Simulation summary

[MS-B86bl] Cs2AgSbCl6 double perovskite: atomic volume = 32.9 Å³/atom [expt.: volume 30.32 Å³/atom (213 K, diffraction)]
[DFT-PBEsol] monoclinic AgGaOS (space group No. 14): atomic volume = 17.8 Å³/atom
[DFT (r2SCAN)] orthorhombic ZnIn2SnSb4 (space group No. 42): atomic volume = 33.4 Å³/atom
[DFT-PBEsol] rhombohedral Mg2Cd3Se3Te2 (space group No. 160), -3% biaxial strain parallel to (10-10): atomic volume = 29.0 Å³/atom
[DFT (r2SCAN)] Nb5Mn (space group P4/mmm), +2% uniaxial strain along [100]: atomic volume = 16.8 Å³/atom
[rMS-RPBEl] GaAl5SbAs5 (space group Pmm2): atomic volume = 24.4 Å³/atom
[DFT (r2SCAN)] MnFe3Co3 (space group Fmm2), +1.2% uniaxial strain along [010]: atomic volume = 11.7 Å³/atom
[DFT-PBEsol] trigonal Pd3Ga2 (space group No. 164): atomic volume = 15.5 Å³/atom
[DFT-PBEsol] tetragonal Nb2TaAl (space group No. 123): atomic volume = 17.0 Å³/atom
[EAM (force field)] tetragonal TaCo6Cu (space group No. 123): atomic volume = 11.9 Å³/atom
[r²SCAN+SOC] Ag5Al2 (space group I4/mmm), at 5 GPa: atomic volume = 15.8 Å³/atom
[DFT (r2SCAN)] Pb3SnSe4 (space group C2/m), at 3 GPa: atomic volume = 27.5 Å³/atom